crystal, symmetry, system, functional, remark, result, measured
SiSe2, P3121, -1% biaxial strain in the (0001) plane, RPBE, -, "energy relative to the unstrained cell 0.473 meV/atom; mean in-plane stress, positive in tension -0.447 GPa", -
ordered Sn₀.₄Si₀.₁Ge₀.₅, Imm2, +3% (001) biaxial strain, GFN1-xTB (tight binding), -, "energy relative to the unstrained cell 11.85 meV/atom; mean in-plane stress, positive in tension 2.109 GPa", -
PbRuO4, Cmmm, at 8 GPa, DFT-PBE, -, density of states within about 0.4 eV of the Fermi level 0.348 states/eV per atom; largest spin moment on one atom 1.323 μB, -
HgZnS2, P63mc, +0.75% uniaxial strain along [1-100], DFT (r2SCAN), -, volume 22.7 Å³ per atom, -
YAl₃O₆, R3, -2.4% [0001] uniaxial strain, HSE06@PBE, -, theoretical band gap 6.89 eV, -
K₂WO₄, C2/m, at 12 gigapascals, DFT-PBE, -, hole mass (harmonic mean over directions) 3.716 m_e, -
Na2MnGeO5, P4/nmm, -, PBE+U, -, lattice constant a 6.633 Å; lattice constant c 5.242 Å, -
CdHg₂Zn₂S₅, Imm2, -, PBE+D3(BJ), -, theoretical band gap 0.60 eV, -
ordered Sc₀.₅In₀.₅N, P4/mmm, -2% [110] uniaxial strain, DFT-PBEsol, -, volume 11.8 Å³ per atom, -
hexagonal close-packed K, -, -, DFT (r2SCAN), "doubtful: the k-mesh, or the interpolation on it, may be too coarse", density of states within about 0.2 eV of the Fermi level 0.693 states/eV per atom; mean Fermi velocity 8.565 10⁵ m/s, -
Li2TaOsO6, R3, -, DFT (LDA), -, density of states within about 0.2 eV of the Fermi level 0.527 states/eV per atom; spin polarisation near the Fermi level 31.32 %; largest spin moment on one atom 0.992 μB, -
zinc-blende GaN, F-43m, "+1.5% uniaxial strain along [111], other dimensions held", DFT-PBEsol, -, lowest optical phonon at the zone centre (negative if imaginary) 515.6 cm⁻¹, -
Fe7Ni, C2/m, +0.8% uniaxial strain along [100], DFT-PBE, -, net magnetic moment 2.23 μB per atom, -
Zn₂AsI, P6̄m2, at 0.5 gigapascals, DFT-PBEsol, -, lowest optical phonon at the zone centre (negative if imaginary) 10.91 cm⁻¹, -
K₄CuAgP₂, C2/m, +0.5% (100) biaxial strain, SevenNet-l3i5 (machine-learned potential), -, "energy relative to the unstrained cell 0.144 meV/atom; mean in-plane stress, positive in tension 0.163 GPa", -
β-MnO₂, P4₂/mnm, at 5 gigapascals, optB86b-vdW, -, largest spin moment on one atom 2.688 μB, MnO2 (P42/mnm) at ambient pressure: ordered moment 2.34 μB (for Mn)
Ta2S5, Cmmm, at 4.5 GPa, PET-OMAD-S (machine-learned potential), -, volume 22.5 Å³ per atom, -
La2FeTiS6, Fm-3m, -, DFT-PBE, doubtful, density of states within about 0.2 eV of the Fermi level 0.241 states/eV per atom, -
ordered Zr₀.₅Ti₀.₅O₂, P4̄m2, at 4 gigapascals, DFT-PBE, doubtful, mean electron effective mass 1.07 electron masses, -
BaB₂ZrO₆, R3̄, +1% (0001) biaxial strain, DFT-PBEsol, -, volume 13.0 Å³ per atom, unstrained BaB2ZrO6 (R3c): volume 13.07 Å³/atom (diffraction)
CsYHf₂O₆, P4/mmm, -, DFT-PBE, -, theoretical smallest direct gap 3.242 eV, -
InGaPSb, P3m1, "+1% biaxial strain in (0001), no Poisson relaxation", DFT-PBEsol, -, mean distance to the nearest neighbour 2.496 Å; shortest distance from Ga to its first shell of neighbours 2.377 Å; longest distance from Ga to its first shell of neighbours 2.636 Å, -
2H-TaS₂, -, at 6 gigapascals, optB88-vdW, -, volume 18.0 Å³ per atom, TaS2 (P63/mmc) at ambient pressure: volume 19.18 Å³/atom (diffraction)
ordered Ge₀.₅Si₀.₅O₂, Cmmm, under +3% shear between [010] and [100], SevenNet-0 (machine-learned potential), -, energy relative to the unstrained cell 1.950 meV/atom; shear stress 2.366 GPa, -
AlB2-type TaB2, P6/mmm, at 4 GPa, DFT-PBE, -, "resistivity times mean free path, ρλ (in the basal plane) 5.876 10⁻¹⁶ Ω m²; resistivity times mean free path, ρλ (along c) 5.606 10⁻¹⁶ Ω m²", -
ZrSi, Fm3̄m, -, DFT-PBEsol, -, density of states within about 0.2 eV of the Fermi level 0.248 states/eV per atom; mean Fermi velocity 4.488 10⁵ m/s; shear modulus (Hill average) 48.04 GPa; Young's modulus (Hill average) 127.3 GPa; energy relative to the Pnma structure 280.0 meV/atom; Poisson's ratio (Hill average) 0.325, -
VPtTe4, P2/m, -0.8% uniaxial strain along [100], PBE+D3(BJ), -, net magnetic moment 0.27 μB per atom, -
HfSi2N4, Cc, at 2 GPa, SevenNet-0+D3(BJ) (machine-learned potential), -, volume 10.6 Å³ per atom, -
NaCo₂BiO₆, P4mm, -, PBE+U, -, largest spin moment on one atom 3.000 μB, -
ordered Mg₀.₅Hg₀.₅S, P4/mmm, -, DFT-PBE, -, formation energy -0.66 eV per atom, -
Li₂SbTaO₆, R3, -, MACE-MPA-0+D3(BJ) (machine-learned potential), -, lowest optical phonon at the zone centre (negative if imaginary) 111.8 cm⁻¹, -
NbMoCN, P3m1, -2.4% (0001) biaxial strain, PET-MAD-S 1.6 (machine-learned potential), -, "energy relative to the unstrained cell 17.59 meV/atom; mean in-plane stress, positive in tension -10.80 GPa", -